First-principles data

- BaCl<sub>6</sub>Cs<sub>2</sub>Pb (space group P2<sub>1</sub>/c): r²SCAN+rVV10 shear modulus μ 6.2 GPa, Young modulus 16.8 GPa
- half-Heusler PtScSn: r2SCAN meta-GGA mean atomic volume 21.6 Å^3/atom; vs measured: PtScSn (P-62c): volume 19.13 Å³/atom (diffraction)
- kyanite-type Al<sub>2</sub>GeO<sub>5</sub> (space group P-1), temperature: 300: r2SCAN meta-GGA lattice thermal conductivity along the most conductive direction at 300 K (BTE, r2SCAN) 24.21 W m⁻¹ K⁻¹, lattice contribution to the thermal conductivity at 300 K (directional average, single isotope per element, r2SCAN + BTE) 21.87 W m⁻¹ K⁻¹, four-phonon contribution to the total scattering rate of heat-carrying phonons at 300 K (BTE, r2SCAN) 1.7 %, cutoff MFP giving half of the total lattice thermal conductivity at 300 K by the BTE with the r2SCAN meta-GGA 124.4 nm, phononic thermal conductivity κ<sub>ph</sub> parallel to the crystallographic a axis at 300 K from the BTE at the r2SCAN level 19.34 W m⁻¹ K⁻¹, κ<sub>ph</sub>(300 K) parallel to b from the Peierls–Boltzmann equation at the r²SCAN level 22.56 W m⁻¹ K⁻¹
- chalcopyrite BeGeP<sub>2</sub>: r2SCAN meta-GGA formation energy per atom -0.34 eV per atom
- tellurium pentoxide (space group Pna2<sub>1</sub>): HSE06 hybrid DFT net magnetization 0.00 μ_B/atom
- antifluorite dilithium sulfide (space group Fm-3m): r2SCAN meta-GGA clamped-ion permittivity ε<sub>∞</sub> computed with the r2SCAN functional 3.63
- beryllium diphosphide (space group P4<sub>2</sub>/ncm): HSE06 hybrid DFT mean atomic volume 16.2 Å^3/atom
- Cl<sub>2</sub>N<sub>6</sub>Zr<sub>7</sub> (space group P-3m1): r2SCAN meta-GGA mean atomic volume 14.0 Å^3/atom
- N<sub>8</sub>OV<sub>9</sub> (space group P-6m2): r2SCAN meta-GGA incompressibility 349 GPa
- AlB<sub>2</sub>CrO<sub>6</sub> (space group C2/m): r2SCAN meta-GGA incompressibility 192 GPa
- Mg<sub>2</sub>O<sub>4</sub>Pd (space group Cmmm): Meep, on r²SCAN with the gap of HSE06 WGP ER (λ = 193 nm) 21.6 dB, wire-grid polarizer transmittance at 193 nm 28 %
- HgO<sub>3</sub>Pb (space group R-3c): r2SCAN meta-GGA ρ 10.72 g cm⁻³, ΔE vs. competing phases 34 meV/atom, cohesive energy 3.03 eV per atom, DOS at the Fermi level 0.05 per eV per atom